First-principles data

[PET-MAD-S 1.6 (machine-learned potential)] CdLiPdSn in F-43m, cubic: lowest q = 0 optical phonon frequency ν_opt (minus sign if imaginary) = 119.5 cm⁻¹
[DFT (LDA)] baddeleyite (zirconium dioxide), -2.25% equibiaxial strain in (010): unit cell dimension a = 4.948 Å, b-axis length = 5.243 Å, c-axis lattice parameter = 5.108 Å, density = 6.263 g/cm^3, maximum first-shell Zr–neighbour separation r_max = 2.198 Å, out-of-plane strain ε_⊥ for the (010) orientation = 1.626 %; vs lab value: ZrO2 (monoclinic (baddeleyite), P21/c): a = 5.145, b = 5.208 Å (on the paper's own axes); unstrained ZrO2 (baddeleyite, P21/c): density = 5.69 g/cm³ (specific gravity of pigment)
[optB88-vdW] ordered CdS0.25Se0.5Te0.25 in P4mm, tetragonal: calculated E_gap = 0.00 eV
[MS2] HgLi3 in Fm-3m, cubic: density of states within about 0.2 eV of the Fermi energy = 0.404 states/eV per atom, average v_F = 8.172 10⁵ m/s
[DFT-PBE] FeNi2O4 in Fd-3m, cubic, +0.8% equibiaxial strain in (001) (remark: doubtful): density of states within about 0.4 eV of the Fermi energy = 0.817 states/eV per atom, energy difference ΔE with respect to the unstrained lattice = 0.312 meV atom⁻¹, direction-averaged in-plane stress σ_ip (positive for tension) = 0.881 GPa
[DFT (r2SCAN)] CrIrO8Sr4 in Cmmm, orthorhombic: maximum local spin moment = 2.540 μB
[HSE06@PBE] trigonal lithium niobate, uniaxial [11-20] strain of -1.5%, laterally clamped: calculated E_g^dir = 5.490 eV; vs lab value: unstrained LiNbO3 (R3c): smallest direct gap = 4.12 eV (optical absorption)
[PBE+U] Cs2MnCo2O4 in Cc: maximum local spin moment = 4.520 μB
[DFT-PBE] Hg3PbSe2Te2 in R3m, rhombohedral: density of states within about 0.2 eV of the Fermi energy = 0.385 states/eV per atom
[BLYP] S4SnTa, free-standing 2D crystal: electron work function = 5.48 eV
[TPSS] CoLa2O6Ti in Fm-3m, cubic, under 16 GPa pressure: magnetic moment per atom = 0.10 μ_B/atom
[DFT-PBEsol] Au8S in F-43m, cubic: formation energy = 0.34 eV atom⁻¹
[DFT-PBE] Ga2NP in P3m1, trigonal: V/N = 16.1 A^3/atom
[GFN1-xTB (tight binding)] Ni3PdSi4 in Pm, monoclinic, ε_[001] = +1%, uniaxial (remark: doubtful: it relaxed to a cell whose proportions differ from the given one's by over 8%): V/N = 14.4 A^3/atom
[PET-OMAD-S (machine-learned potential)] Hg3Zn2CdS3Se3 in P31m: bulk modulus B_0 = 58 GPa
[SevenNet-l3i5 (machine-learned potential)] ordered Mg0.25Zn0.75O in P3m1, trigonal: V/N = 12.4 A^3/atom